cubic V6CoPd in Pm-3 by mBEEF (remark: doubtful: it includes the strain energy of another functional's geometry) → E_mix (ref. V3Co and V3Pd, both Pm-3n) 16.14 meV per atom
L12-ordered CrPt3, Sn on the Pt site, site fraction 1/24 by PBEsol (remark: doubtful) → cell spin magnetic moment 23.14 μB
(11-20)-oriented trigonal LaAu2ZnAl2 surface in P-3m1, slab thickness = 8.8 Å by v2-sregTM (remark: doubtful) → D(E) averaged from about 0.2 eV below to about 0.2 eV above E_F 0.590 states/eV per atom
ilmenite-type ZnSnO3 in R-3, Cd on the Sn site, 25% Cd doping by evGW0@r2SCAN → computed max. energy gap near E_F 1.428 eV, computed HOMO-LUMO energy gap ΔE_HL 1.042 eV [experimental value: undoped ZnSnO3 (R-3): band gap = 3.7 eV (powder, optical absorption)]
(1 0 0)-oriented tetragonal CaTi2Ir2 surface in I4/mmm, slab thickness = 6.3 Å by r2SCAN → average distance from each atom to its closest neighbor 2.589 Å, geometric slab thickness excluding atomic radii 4.144 Å, closest atom–atom distance 2.395 Å
trigonal SrBi2O6 in P-31m, Ba on the Sr site, site fraction 1/6 by r2SCAN → a 5.579 Å, unit-cell edge length c 5.436 Å, mean distance between the dopant and its 6 nearest neighbours 2.657 Å, atomic volume change ΔΩ/Ω_0 1.582 %
Sn2HfSiO6 in R3, sheet, 2 layers by HSEsol (remark: doubtful) → CBM depth below vacuum 2.2 eV
orthorhombic CaZn in Cmcm, neutral Ca vacancy defect, simulation box of 24 atoms by PBEsol → D(E) averaged from about 0.4 eV below to about 0.4 eV above E_F 0.771 states/eV per atom